Computed values

According to HSE06, CuTe2Se2 (space group C2/c) (remark: doubtful: it includes the strain energy of another functional's geometry) has a formation energy of 0.0 eV per atom. According to PET-OMat-S (machine-learned potential), Ti4Ag7Au (space group I4mm) has a formation energy of -0.1 eV per atom. At the r2SCAN level, La5As4S (space group I4/mmm) shows a formation energy of -2.0 eV per atom. According to rSCAN, Ag2In2STe2Se (space group C2) (remark: doubtful: it includes the strain energy of another functional's geometry) has a formation energy of -0.4 eV per atom. At the HSE06 level, Mg5TiIr6 (space group Immm) (remark: doubtful: it includes the strain energy of another functional's geometry) shows a formation energy of -0.6 eV per atom. According to rVV10, Sn3Ge3Cl16 (space group P1) has a formation energy of -1.0 eV per atom. According to PBEsol, Zr8Al3In (space group Imm2) has a formation energy of -0.4 eV per atom. At the LDA level, Y2Sc2In2O (space group I4/mmm) (remark: doubtful: it includes the strain energy of another functional's geometry) shows a formation energy of -1.4 eV per atom. At the AM05 level, Ba2PbF6 (space group Immm) (remark: doubtful: it includes the strain energy of another functional's geometry) shows a formation energy of -3.3 eV per atom. According to PBEsol, Ca4CuNi (space group Pmn21) has a formation energy of -0.1 eV per atom. At the PET-OMat-S (machine-learned potential) level, Cd2Zn4STeSe4 (space group Cm) shows a formation energy of -0.6 eV per atom. At the HSE06 level, CeNiSi4 (space group Cmcm) shows a formation energy of -0.5 eV per atom. At the BEEF-vdW level, a nanosheet of ZnPS3 (space group R-3) (1 layer) shows a formation energy of -0.4 eV per atom. According to vdW-DF2, Ti4Ni7AgAl4 (space group P-43m) has a formation energy of -0.5 eV per atom. At the rMS-RPBEl level, PuBr3 (space group Cmcm) (remark: doubtful: it includes the strain energy of another functional's geometry) shows a formation energy of -1.5 eV per atom. Experimentally, PuBr3 (Cmcm) has a formation enthalpy of -187.2 kcal/mol, or -2.029 eV/atom (298 K). At the r2SCAN level, ZrSiO4 (space group Pmn21) shows a formation energy of -3.0 eV per atom. Experiment gives ZrSiO4 (I41/amd) a formation enthalpy of -2034 kJ/mol.